DFT results

With HSE06 hybrid DFT, we obtain for Fr2BaCl4 (I4/mmm) a calculated smallest direct gap of 5.591 eV.

With vdW-DF-cx, we obtain for TlGa3Al2N6 (P3m1) (remark: doubtful: the gap is so narrow that the bands may be crossed or inverted) a calculated smallest direct gap of 0.073 eV.

Calculations on Sc7AlN8 (I4/mmm) with r2SCAN meta-GGA yield a calculated smallest direct gap of 0.481 eV.

With DFT (PBEsol), we obtain for As2Li2RbSc (P-3m1) (lattice fixed to that of RbLi2ScSb2) a calculated smallest direct gap of 0.789 eV.

Calculations on Al3InP2Sb2 (Cm) with HSE06 hybrid DFT yield a calculated smallest direct gap of 1.332 eV.

With HSE06 hybrid DFT, we obtain for ZnIn2GeN4 (I-42m) a calculated smallest direct gap of 1.538 eV.

With HSE06+D3(BJ), we obtain for silicon phosphide (R-3m) ((0001) plane strained biaxially by -2%) a calculated smallest direct gap of 2.908 eV. As measured, unstrained SiP (Cmc21) has a band gap of 1.71 eV.

With N12-SX, we obtain for LiAgSe (P63/mmc) a calculated smallest direct gap of 0.523 eV.